Computed values

With PET-OMat-S (machine-learned potential), we obtain for B1 TlCl (under biaxial strain of -2% in the (110) plane) a ΔE vs. the undeformed cell of 2.478 meV/atom and an average in-plane stress (σxx + σyy)/2 (tensile > 0) of -0.594 GPa.
Calculations on Pd2PtFeMn2 (P4mm, no. 99) (uniaxially strained by +1.5% along [110]) with r²SCAN (remark: not the ground state) yield a unit-cell edge length a of 2.885 Å, a c of 10.59 Å, a ρ of 10.81 g/cm^3, an average distance from each atom to its closest neighbor of 2.668 Å, a minimum first-shell coordination distance d_min of Fe of 2.639 Å and a maximum distance from Fe to its first-shell neighbors of 2.885 Å.
Calculations on Al2Au2Ba (P4/nmm, no. 129) (1 GPa) with r²SCAN yield a density of electronic states g(E) within roughly 0.2 eV on either side of the Fermi level of 0.569 states/eV per atom.
With GGA-PBEsol, we obtain for Mn4Al4Si3Ge (I4mm) (spins ferromagnetic) a V/N of 14 Å^3/atom.
Calculations on CaRb2F2I2 (I4/mmm, no. 139) with DD-r2SCANH yield a calculated direct gap Eg,dir of 6.775 eV.
Experiment gives unstrained AuNb3 (Pm-3n) a volume of 17.73 Å³/atom (diffraction). Calculations on A15 AuNb3 (under biaxial strain of -3% in the (111) plane) with MACE-MPA-0 (machine-learned potential) yield a V/N of 17 Å^3/atom.
With HSE, we obtain for BaGd2Se3 (C2/m) (+0.8% biaxial strain in the (100) plane) a V/N of 28 Å^3/atom.
Experiment gives unstrained Ni3Se4 (C2/m) a band gap of 0 eV (metallic, no gap). Calculations on spinel Ni3Se4 (under biaxial strain of +0.5% in the (001) plane) with HSE yield a calculated energy gap of 0.0 eV.
With GAM, we obtain for BiSe2 (P-1) (at 1 GPa) a hole effective mass (harmonic mean over directions) of 0.334 mₑ.
With r²SCAN, we obtain for W4Nb2TaNi (C2/m, no. 12) a density of electronic states g(E) within roughly 0.2 eV on either side of the Fermi level of 0.785 states/eV per atom.
In experiments on unstrained MoB (MoB type, tetragonal, I41/amd), a = 3.105 Å. In experiments on unstrained MoB (α, I41/amd), the density is 8.8 g/cm³. Calculations on MoB (I4_1/amd, no. 141) (uniaxially strained by +2% along [001]) with r²SCAN yield a unit-cell edge length a of 3.101 Å, a c of 17.31 Å, a ρ of 8.524 g/cm^3, an average distance from each atom to its closest neighbor of 2.086 Å, a minimum first-shell coordination distance d_min of B of 1.863 Å and a maximum distance from B to its first-shell neighbors of 1.863 Å.
Calculations on Zr3Ba4Te10 (I4/mmm, no. 139) with MACE-MPA-0 (machine-learned potential) (remark: without LO-TO splitting) yield a highest phonon wavenumber at q = 0 (without LO–TO splitting) of 179 cm-1.
Calculations on InPdF6 (P-1, no. 2) (uniaxially strained by +2.4% along [100]) with r²SCAN yield a maximum distance from Pd to its first-shell neighbors of 2.135 Å and a mean transverse strain ε_trans of -0.488 %.
Calculations on Fe13Ge3 (Pm-3m, no. 221) with r²SCAN yield a net spin moment of 2.1 μ_B/atom.
With optPBE-vdW, we obtain for Cr2La2C3 (C2/m, no. 12) (at the lattice parameters of La2Mo2C3) a calculated energy gap of 0.0 eV.
Calculations on P2SeS2O2 (C2/c, no. 15) with r2SCAN+D3(BJ) yield a ρ of 2.793 g/cm^3, an average distance from each atom to its closest neighbor of 1.771 Å, a unit-cell edge length a of 15.56 Å, a lattice parameter b of 4.862 Å, a c of 7.856 Å and a cell angle beta (conventional cell) of 108.4 deg.
Calculations on MgGeF6 (P-31c, no. 163) (at the lattice parameters of MgTiF6) with MN12-SX yield a strong-absorption onset (α = 10 μm⁻¹) of 9.018 eV, a reflectance at 589 nm of 2.374 %, a refractive index at 589 nm of 1.364, an extinction coefficient k at 589 nm of 0.000, a refractive index at 193 nm of 1.426 and an extinction coefficient k at 193 nm of 0.000.
Calculations on NiCo2Fe (I4/mmm, no. 139) with GGA-PBEsol yield a V/N of 11 Å^3/atom.
With rev-vdW-DF2, we obtain for ZnSnS2 (P6_3mc, no. 186) (at the lattice parameters of SnZnSe2) an electron effective mass m* of 0.45 mₑ.
Calculations on Au4PdY (F-43m, no. 216) with r2SCAN-L yield a ΔHf of -0.4 eV atom⁻¹.
Calculations on Sn2Li2La3 (Immm, no. 71) (under biaxial strain of +1.2% in the (001) plane) with PET-MAD-S 1.6 (machine-learned potential) yield a V/N of 29 Å^3/atom.
With r2SCAN+rVV10, we obtain for Pt2VSnSe8 (P2/m, no. 10) a ΔHf of -0.5 eV atom⁻¹.
Calculations on Y2C3N6 (C2/m) (-1% uniaxial strain along [010]) with HSE yield a maximum distance from Y to its first-shell neighbors of 2.520 Å and a mean transverse strain ε_trans of 0.224 %.
Calculations on PbSrSCl2 (P2/m, no. 10) (at the lattice parameters of SrCaSCl2) with rVV10 yield a calculated energy gap of 2.3 eV.
Calculations on CoV3 (P6_3/mmc, no. 194) with r²SCAN yield a ρ of 6.992 g/cm^3, an average distance from each atom to its closest neighbor of 2.484 Å, a unit-cell edge length a of 5.092 Å, a c of 4.478 Å and an avg. NN distance at the V site (12 neighbors) of 2.617 Å.
With HSEsol, we obtain for SnNiCo2 (P4/mmm, no. 123) (at the lattice parameters of Co2NiGa) a net spin moment of 0.9 μ_B/atom.
With SevenNet-0 (machine-learned potential), we obtain for Sn2Zr3HfAs2 (P3m1, no. 156) an incompressibility of 104 GPa.
Calculations on InTlKF7 (Immm, no. 71) (Imm2-ordered, unlike-pair fraction 100%) with r²SCAN yield an electron effective mass m* of 0.50 mₑ.
Calculations on Zr3Ca4O10 (I4/mmm, no. 139) with HSE yield a strong-absorption onset (α = 10 μm⁻¹) of 5.870 eV, a reflectance at 589 nm of 10.54 %, a refractive index at 589 nm of 1.961, an extinction coefficient k at 589 nm of 0.000, a refractive index at 193 nm of 2.722 and an extinction coefficient k at 193 nm of 0.446.
Calculations on PtI2Br (C2/c, no. 15) with r2SCAN0 yield a calculated energy gap of 1.8 eV.
Calculations on C7H3F2Sb (P2_1/m, no. 11) with r2SCAN+D4 yield a V/N of 13 Å^3/atom.
In the lab, AgAlS2 (chalcopyrite, I-42d) at ambient pressure shows a band gap of 3.13 eV. Calculations on chalcopyrite AgAlS2 (I-42d) (at 2 GPa) with HSE yield a calculated direct gap Eg,dir of 3.268 eV.